Compound	Symmetry	System	Functional	Remark	Result	measured
FeSbS	P21/c	-	r2SCAN+rVV10	-	incompressibility 134 GPa	-
BaLuAgTe3	#63	neutral vacant Te site	r2SCAN+rVV10	-	net magnetic moment of the vacancy supercell relative to the pristine supercell 0.00 μ_B	-
(110)-oriented Cs2PtTe2S surface	#12	-	r2SCAN+rVV10	-	electron affinity (semilocal DFT) 2.94 eV; ionization potential (semilocal DFT) 3.50 eV	-
Hf3GeSi2O12	#15	-	DFT (r2SCAN)	-	shear elastic modulus 113 GPa; tensile modulus 293 GPa	-
CoGa3	#65	-	DFT (r2SCAN)	-	mean atomic volume 16 Å³ per atom	CoGa3 (P42/mnm): volume 15.64 Å³/atom (diffraction)
CrNb2Mo2O14	#8	-	r2SCAN+rVV10	-	incompressibility 77 GPa	-
MgSc2HfTe6	#141	-	r2SCAN+rVV10	-	surface tellurium vacancy formation energy 2.88 eV	-
Zr4C3	#12	-	DFT (r2SCAN)	-	shear elastic modulus 114 GPa; tensile modulus 282 GPa	-
(001)-oriented Pt3Ag2Au4 surface	#8	-	PET-MAD, on structures that it relaxed and DFT didn't	on the PtAgAu side of (001), next to Pt	MLIP activation barrier Ea for H2O dissociation from the gas phase at MLIP-optimized geometries 0.49 eV; H2O dissociation barrier from the adsorbed state, with energies and relaxed structures from a machine-learned interatomic potential 0.73 eV; ETS for H2O dissociation (relaxed and evaluated with an ML potential) 0.49 eV	-
Mg4W3Mo2N10H2	P63/mmc	-	r2SCAN+rVV10	-	tensile modulus 344 GPa	-
(041)-oriented La3CSb surface	#65	-	DFT (r2SCAN)	-	work function φ 2.8 eV	-
(0001)-oriented Pt2Bi3 surface	#148	-	DFT (r2SCAN)	-	γ_surf 0.6 J/m²	-
PdV2O6	P-1	-	r2SCAN+U+rVV10	-	mean atomic volume 14 Å³ per atom	-
Ag8BeAl7O16	R-3m	(01-12) surface, slab: large	BEEF-vdW, on RPBE's structures	-	ΔE_ads of O* (DFT, BEEF-vdW) 2.44 eV; ΔE_OOH* (BEEF-vdW) 4.20 eV; ΔΔE_ads(O − OOH) from DFT with BEEF-vdW -1.76 eV	-
Ta3C2As2	R-3m	-	DFT (r2SCAN)	-	mass per unit volume 11.89 g/cc; crystal binding energy relative to isolated atoms 6.86 eV/atom; D(EF) 0.63 per eV per atom	-
InTe	#12	-	hybrid DFT (HSE06)	-	calculated direct band gap 1.38 eV; calculated band gap with SOC 1.28 eV	InTe (I4/mcm): band gap 0.22 eV (polycrystal, optical absorption); InTe (tetragonal TlSe-type, I4/mcm): band gap 0.4 eV (77 K, scanning tunnelling spectroscopy)
La3O4I	#123	-	DFT (r2SCAN)	-	mass per unit volume 5.99 g/cc; crystal binding energy relative to isolated atoms 6.51 eV/atom	-
BaLa23V7BO48	Pm	-	hybrid DFT (HSE06)	-	calculated energy band gap 2.3 eV	-
(001)-oriented BaAcSiO3N surface	#62	-	DFT (r2SCAN)	-	γ_surf 0.7 J/m²	-
Ti4Pt2CN2	P-3m1	-	DFT (r2SCAN)	-	mass per unit volume 9.76 g/cc; E_hull (compound itself excluded from the hull) 113 meV per atom; crystal binding energy relative to isolated atoms 6.58 eV/atom; D(EF) 0.54 per eV per atom	-
Rb5NaAl3O3(BO3)3	P-6	-	DFT (r2SCAN)	-	mean atomic volume 17 Å³ per atom	-
Rb4MgF6	#167	-	hybrid DFT (HSE06)	-	calculated direct band gap 7.85 eV	-
Sc5Rh2	C2/c	(312) surface	DFT (r2SCAN)	-	work function φ 3.4 eV	-
(010)-oriented Ta4Mo3Os surface	#47	-	DFT (r2SCAN)	-	γ_surf 3.0 J/m²	-
SiC	#184	-	a calculation of effective masses (r2SCAN on HSE06's structure, without spin-orbit coupling)	-	energy separation to the next conduction band at the CBM 0.60 eV; minimum splitting between the top two valence bands near the VBM 0.17 eV; hole effective mass in the lightest direction 0.86 m0; effective hole mass mh* along the direction of largest mass 1.18 m0; depth of the highest opposite-spin valence state below the valence band maximum 0.00 eV; VB1–VB2 splitting at the VBM 0.52 eV	SiC (6H, P63mc): hole mass 1 m_e (single overall value)
Lu4Ge3	#220	-	DFT (r2SCAN)	-	formation energy -0.9 eV/atom	-
LaLu2O3N	#62	-	DFT (r2SCAN)	-	mean atomic volume 14 Å³ per atom	-
(0001)-oriented Ta4Si3N8 surface	#194	-	DFT (r2SCAN)	may be polar	γ_surf 2.7 J/m²	-
CaMnO3	Pnma	(100) surface, on: anion	r2SCAN+U	-	H adsorption energy at an anion site -2.07 eV	-
Hf7B10N2	P-3m1	(0001) surface	DFT (r2SCAN)	-	γ_surf 2.8 J/m²	-
ZnUO4	Imma	-	DFT (r2SCAN)	-	incompressibility 114 GPa	-
Sc3HfOs8	P3m1	(10-10) surface	DFT (r2SCAN)	-	γ_surf 2.8 J/m²	-